DFT results

IrCoAl2, (110) surface slab, about 8 Å thick, with Pt for the outermost Al by PBE → electron work function 5.46 eV
Sr2CuO3 (Immm), (0 0 1) facet, 6.3 Å film by optB86b-vdW (remark: doubtful) → density of states N(E) averaged over approximately EF ± 0.2 eV 0.112 states/eV per atom
Si3CGe2 (P3m1), under +2.25% of biaxial strain in the (0001) plane (on the ordered crystal's own axes) by PBEsol → density of states N(E) averaged over approximately EF ± 0.4 eV 0.121 states/eV per atom
MoGeSi (I4mm) by LDA → cell parameter a 3.225 Å, length of lattice vector c 7.955 Å
ordered Ta0.5Nb0.5As0.5P0.5 (Imm2), (0 1 0) facet, 6.9 Å film by rev-vdW-DF2 → electron work function 4.92 eV
WSeTe, In_{W} in a sheet, 1 in 12 by MACE-MPA-0+D3(BJ) (machine-learned potential) → substitution energy 1.46 eV
Pt5Cu3Al2 (C2/m), Zn_{Pt} (next to 2 Al, 4 Cu and 6 Pt), 20% Zn by PBE → density of states N(E) averaged over approximately EF ± 0.4 eV 0.473 states/eV per atom
Mg2PBr (R3m) by PET-OMAD-S (machine-learned potential) → atomic volume 26.9 Å3/atom
bcc Fe, (0 0 1) facet, 5.7 Å film by PBE → density of states N(E) averaged over approximately EF ± 0.2 eV 1.355 states/eV per atom, spin polarization near EF -67.70 %, largest on-site spin moment 2.917 μB
InAl2N2As (I-4m2), Zn substituting for In, 1 in 5 by RPBE → density of states N(E) averaged over approximately EF ± 0.4 eV 0.175 states/eV per atom
AlN, (11-20) facet, 11.0 Å film by PBEsol (remark: doubtful: it includes the strain energy of another functional's geometry) → surface energy 2.38 J/m^2
Ag (Fm-3m), Pt substituting for Ag, 1 in 27 by LDA (remark: doubtful) → substitution energy -0.25 eV
ZrPtSi2 (Pmn2_1) by PET-OMat-S (machine-learned potential) → heat of formation -0.71 eV per atom
MnNi2Ge2 (Cmcm), (0 0 1) facet, 9.6 Å film by PBE (remark: doubtful: it includes the strain energy of another functional's geometry) → surface energy 0.64 J/m^2
YPbPS, (110) film, about 12 Å thick (on the ordered crystal's own axes), with In for the outermost Y by revPBE → density of states N(E) averaged over approximately EF ± 0.2 eV 0.249 states/eV per atom
NaTaO3 (R3c) by PBEsol → heat of formation -2.73 eV per atom; vs experimental value: NaTaO3 (orthorhombic perovskite, Pnma): formation enthalpy = -1378 kJ/mol (powder, 298 K, oxide melt solution calorimetry with thermochemical cycle)
TlBS3 (P2_1/c), Si_{Tl}, 25% Si by r²SCAN → cell parameter a 6.871 Å, cell parameter along the b axis 12.32 Å, length of lattice vector c 5.930 Å, average distance from the impurity site to the 12 nearest atoms 3.172 Å, volumetric strain based on volume per atom 1.517 %
ordered Hg4.5Zn4.5PS8 (Cm), far pair by r2SCAN+SOC (remark: doubtful: it includes the strain energy of another functional's geometry) → E(pair) − E(isolated defects) 0.090 eV
ordered Mg0.25Zn0.75S0.5Te0.5 (P3m1), (11-20) facet, 4.2 Å film by PBE → mean nearest-neighbor separation 2.407 Å, slab thickness between the outermost nuclei 2.864 Å, minimum nearest-neighbour distance 2.273 Å
Ga2AsBi (C222), neutral V_{Bi}, under -1.5% of biaxial strain in the (110) plane (on the ordered crystal's own axes), 32-atom cell, from the pure elements by PET-OMat-S (machine-learned potential) → formation energy E_f 1.06 eV
Y2O3, (100) surface slab, about 11 Å thick, with S for the outermost O by PBEsol → ionization potential 5.39 eV
Bi2Te3 (R-3m), sheet, 1 layer by LDA → ionization potential 5.59 eV; vs experimental value: Bi2Te3 (R-3m): ionisation energy = 5.3 eV (photoemission threshold)
Ti3CN2 (Immm), (010) surface, 4.2 Å film by PBEsol → surface energy 1.74 J/m^2
ordered Al0.5Ga0.5As (P-4m2), (1 0 0) facet, 14.3 Å film by HSE06@PBE → calculated Eg 1.51 eV